Calculated properties

r2SCAN predicts that Ag1 Au1 Pt2 Zr8 (I4/mmm, #139) ((100) in-plane biaxial strain of -0.8%) has a lattice constant c of 22.03 Å, a crystallographic density D<sub>x</sub> of 9.635 g/cm^3, a mean NN distance of 2.919 Å, a shortest Au nearest-neighbour distance of 2.974 Å, a maximum first-shell Au–neighbour separation r<sub>max</sub> of 3.339 Å and a (100) out-of-plane strain of 0.877 %.
r2SCAN predicts that Ga1 Ir2 Mg1 (P4/mmm, #123) ((100) in-plane biaxial strain of +0.75%) has a lattice constant c of 3.082 Å, a crystallographic density D<sub>x</sub> of 14.01 g/cm^3, a mean NN distance of 2.630 Å, a shortest Mg nearest-neighbour distance of 2.630 Å, a maximum first-shell Mg–neighbour separation r<sub>max</sub> of 2.653 Å and a (100) out-of-plane strain of -0.558 %.
r2SCAN gives O4 Si1 Sn1 (I-4, #82) (pressure: 2.5 GPa) (remark: doubtful) a lattice constant c of 7.729 Å.
r2SCAN gives N6 Zn1 (C2, #5) ((001) in-plane biaxial strain of -2.4%) (remark: doubtful: two programs disagree under PBEsol) a lattice constant c of 7.342 Å.
r2SCAN gives Cu2 La1 Lu1 O2 Se2 (P4mm, #99) ((100) in-plane biaxial strain of -1%) a lattice constant c of 8.686 Å, a crystallographic density D<sub>x</sub> of 7.829 g/cm^3, a mean NN distance of 2.360 Å, a shortest Lu nearest-neighbour distance of 2.193 Å, a maximum first-shell Lu–neighbour separation r<sub>max</sub> of 2.214 Å and a (100) out-of-plane strain of 0.627 %.
r2SCAN gives LaPt4Al3 (R-3m) (+2.25% biaxial strain in the (11-20) plane) a lattice constant c of 27.52 Å, a crystallographic density D<sub>x</sub> of 11.43 g/cm^3, a mean NN distance of 2.622 Å, a shortest Al nearest-neighbour distance of 2.526 Å, a maximum first-shell Al–neighbour separation r<sub>max</sub> of 2.775 Å and a (11-20) out-of-plane strain of -1.877 %.
r2SCAN gives 2H-YCuO<sub>2</sub> (P6<sub>3</sub>/mmc, #194) ((10-10) in-plane biaxial strain of -0.8%) a lattice constant c of 11.28 Å, a crystallographic density D<sub>x</sub> of 5.037 g/cm^3, a mean NN distance of 1.923 Å, a shortest Y nearest-neighbour distance of 2.271 Å, a maximum first-shell Y–neighbour separation r<sub>max</sub> of 2.282 Å and a (10-10) out-of-plane strain of 0.677 %. Experimentally, unstrained YCuO2 (P63/mmc) has a = 3.522, c = 11.42 Å (powder).
r2SCAN predicts that Co3 Si1 (P6<sub>3</sub>/mmc, #194) ((10-10) in-plane biaxial strain of +3%) has a lattice constant c of 4.026 Å, a crystallographic density D<sub>x</sub> of 8.076 g/cm^3, a mean NN distance of 2.421 Å, a shortest Co nearest-neighbour distance of 2.420 Å, a maximum first-shell Co–neighbour separation r<sub>max</sub> of 2.520 Å and a (10-10) out-of-plane strain of -1.969 %. When unstrained Co3 Si1 (P63/mmc) is measured, a = 4.98, c = 4.07 Å (powder).
r²SCAN+D3(BJ) gives Re2 S3 Se1 (Pm, #6) (remark: doubtful) a lattice constant c of 6.473 Å.
HSE06 predicts that Ba1 Mn1 O6 W1 (P312, #149) (under uniaxial strain of -2% in the [11-20] direction) has a lattice constant c of 5.770 Å, a crystallographic density D<sub>x</sub> of 6.105 g/cm^3, a mean NN distance of 1.976 Å, a shortest Ba nearest-neighbour distance of 2.675 Å, a maximum first-shell Ba–neighbour separation r<sub>max</sub> of 2.693 Å and an average transverse strain of 0.702 %.
r2SCAN predicts that Al2 Au1 Nb1 (P4/mmm, #123) ((100) in-plane biaxial strain of +1%) has a lattice constant c of 3.795 Å, a crystallographic density D<sub>x</sub> of 8.775 g/cm^3, a mean NN distance of 2.794 Å, a shortest Al nearest-neighbour distance of 2.794 Å, a maximum first-shell Al–neighbour separation r<sub>max</sub> of 2.928 Å and a (100) out-of-plane strain of -0.930 %.
HSE06 gives Cd1 Li1 P1 Te4 (I-4, #82) (under uniaxial strain of -0.8% in the [110] direction) a lattice constant c of 10.62 Å, a crystallographic density D<sub>x</sub> of 4.577 g/cm^3, a mean NN distance of 2.553 Å, a shortest Cd nearest-neighbour distance of 2.838 Å, a maximum first-shell Cd–neighbour separation r<sub>max</sub> of 2.839 Å and an average transverse strain of 0.256 %.
r2SCAN predicts that As1 Ir1 La1 (I4<sub>1</sub>md, #109) ((100) in-plane biaxial strain of -1%) has a lattice constant c of 14.78 Å, a crystallographic density D<sub>x</sub> of 10.22 g/cm^3, a mean NN distance of 2.694 Å, a shortest As nearest-neighbour distance of 2.436 Å, a maximum first-shell As–neighbour separation r<sub>max</sub> of 2.463 Å and a (100) out-of-plane strain of 1.261 %.
r2SCAN predicts that Ti2Ag (I4/mmm) (+1% uniaxial strain along [100]) has a lattice constant c of 11.73 Å, a crystallographic density D<sub>x</sub> of 6.575 g/cm^3, a mean NN distance of 2.829 Å, a shortest Ti nearest-neighbour distance of 2.793 Å, a maximum first-shell Ti–neighbour separation r<sub>max</sub> of 2.971 Å and an average transverse strain of -0.326 %. In experiments on unstrained Ti2Ag (MoSi2 type (C11b), I4/mmm), c = 11.82 Å.
r2SCAN gives wurtzite BeO (P6<sub>3</sub>mc, #186) ((10-10) in-plane biaxial strain of +1%) a lattice constant c of 4.420 Å, a crystallographic density D<sub>x</sub> of 2.973 g/cm^3, a mean NN distance of 1.646 Å, a shortest Be nearest-neighbour distance of 1.646 Å, a maximum first-shell Be–neighbour separation r<sub>max</sub> of 1.668 Å and a (10-10) out-of-plane strain of -0.444 %. As measured, unstrained BeO (wurtzite, P63mc) has a = 2.698, c = 4.376 Å and a density of 3.01 g/cm³ (X-ray density).
r²SCAN+D3(BJ) predicts that As1 B1 Ga1 N1 (P-6m2, #187) (pressure: 0.5 GPa) (remark: doubtful: two programs disagree under rev-vdW-DF2) has a lattice constant c of 6.805 Å.